Simulation summary

When PbS0.5Se0.5 (alloy, Fm-3m) is measured, the band gap is 0.33 eV (300 K). Within HSE, ordered PbS0.5Se0.5 in R-3m is found to have a calculated lowest direct bandgap of 0.679 eV.
high-temperature clinoenstatite (MgSiO3) (-3% (001) biaxial strain) was studied in PW91, where its energy difference ΔE with respect to the unstrained lattice equals 12.69 meV atom⁻¹ and its half-trace of the in-plane stress tensor (compression negative) equals -5.524 GPa.
Within PBE+D3(BJ), PbHfN2 in P3m1 is found to have a hole effective mass (harmonic mean over directions) of 0.717 mₑ.
Within GGA-PBE, Nb2C in P-3m1 (+2.25% shear strain between [11-20] and [0001]) is found to have an avg. NN distance rNN of 2.192 angstrom, a shortest bond length from Nb to its first coordination sphere of 2.192 angstrom and a maximum first-shell Nb–neighbour separation r_max of 2.197 angstrom.
Within rev-vdW-DF2, Ti5Si3 in I4/mcm is found to have a DOS near EF (about ±0.4 eV) of 1.034 states/eV per atom.
Experiment gives InP (F-43m) a band gap of 1.35 eV (300 K). Within PBE0, zinc-blende InP in F-43m is found to have a calculated energy gap of 2.00 eV.
Within GGA-PBE, CoNiSi4 in R-3m (-1.6% uniaxial deformation along [0001]) is found to have a cell volume per atom of 12.9 Å3/atom.
Within GGA-PBEsol, ordered Ba0.5Ca0.5TiO3 in P4/mmm is found to have an effective mass of electrons of 0.55 mₑ.
Within GGA-PBEsol, W2CoB2 in Immm (at 2 GPa) is found to have a maximum first-shell W–neighbour separation r_max of 2.841 angstrom and a volumetric strain of -0.544 %.
Within MS2, Sr2TiNbO6 in P4/mmm (remark: doubtful: it includes the strain energy of another functional's geometry) is found to have a heat of formation of -3.13 eV per atom.
Within EAM (force field), Fe2Co3Ni3 in P4mm is found to have a lowest zone-center optical phonon frequency (negative if imaginary) of 146.8 cm-1.
TaVCN in R3m was studied in GGA-PBEsol, where its heat of formation equals -0.91 eV per atom.
As measured, SiO2 (P42/mnm) has an optical gap of 8.75 eV (single crystal, 290 K, optical absorption threshold). SiO2 in C2/c was studied in HSE06@PBE, where its calculated lowest direct bandgap equals 7.406 eV.
ordered SnSe0.2Te0.8 in C2/m was studied in GGA-PBE, where its average Sn-site bond length (6 nearest neighbors) equals 3.171 angstrom.
Experimentally, unstrained LaVO3 (Pnma) has an optical gap of 1.1 eV (at an unstated temperature). Within GGA-PBEsol, LaVO3 in Pnma (+1% (001) biaxial strain) is found to have a calculated energy gap of 0.00 eV.
ordered Si0.5Ge0.5 in R-3m (uniaxial [0001] strain of +1.5%, laterally clamped) was studied in r²SCAN, where its effective mass of electrons equals 0.21 mₑ.
Within PET-OMat-S (machine-learned potential), LuDyFe4 in F-43m is found to have a cell volume per atom of 15.5 Å3/atom.
Within PET-OMat-S (machine-learned potential), RuPdSi2 in P21 is found to have a heat of formation of -0.56 eV per atom.
Within GGA-PBEsol, GeHfO2S in P4/mmm is found to have a cell volume per atom of 16.5 Å3/atom.
Within PET-OMat-S (machine-learned potential), ordered Zn0.5Hg0.5Se0.5Te0.5 in R3m is found to have a cell volume per atom of 30.1 Å3/atom.
Within GLLB-SC, Mg2Zn2S3Se in P3m1 is found to have an effective mass of electrons of 0.23 mₑ.
Zr4Cr3N7 in C2/m (-3% uniaxial strain along [100]) was studied in r2SCAN+rVV10, where its DOS near EF (about ±0.4 eV) equals 0.282 states/eV per atom, its spin polarization near the Fermi level equals 8.72 % and its maximum local spin moment equals 3.000 Bohr magnetons.
Within PET-OMAD-S (machine-learned potential), Ti7NbN8 in C2/m is found to have a heat of formation of -1.87 eV per atom.
Within PBE+D3(BJ), ordered ZrS0.2Se1.8 in P3m1 is found to have a cell volume per atom of 24.1 Å3/atom.
Within DFT-LDA, ordered Sn0.5Si0.5O2 in C2/m (-1% (100) biaxial strain) is found to have an effective mass of electrons of 0.54 mₑ.
Within PBE+D3(BJ), γ-GaSe (+2% (0001) biaxial strain) is found to have an energy difference ΔE with respect to the unstrained lattice of 6.035 meV atom⁻¹ and a half-trace of the in-plane stress tensor (compression negative) of 2.033 GPa.
Experimentally, LiI (Fm-3m) has a volume of 27.00 Å³/atom (diffraction). cubic LiI was studied in r²SCAN, where its cell volume per atom equals 26.9 Å3/atom.
As measured, unstrained SiC (6H, P63mc) has a static permittivity of 10.2 (low frequency). Within GGA-PBEsol, 2H-SiC (+0.75% (10-10) biaxial strain) is found to have a low-frequency dielectric constant of 10.7.
Ti3NiSi4 in Pm was studied in AM05, where its cell volume per atom equals 13.6 Å3/atom.
LiAuCuIn in F-43m was studied in GGA-PBEsol, where its DOS near EF (about ±0.2 eV) equals 0.258 states/eV per atom and its ⟨vF⟩ equals 12.33 10⁵ m/s.
Within GGA-PBEsol, CoRu2Ni in Cm is found to have a DOS near EF (about ±0.2 eV) of 1.297 states/eV per atom, a ⟨vF⟩ of 3.115 10⁵ m/s, a spin polarization near the Fermi level of -17.17 % and a maximum local spin moment of 0.950 Bohr magnetons.
Within r²SCAN, a two-dimensional (2D) nanosheet of ordered InSe0.5S0.5 (remark: without LO-TO splitting) is found to have a highest-frequency Γ mode without LO–TO splitting of 276 cm-1.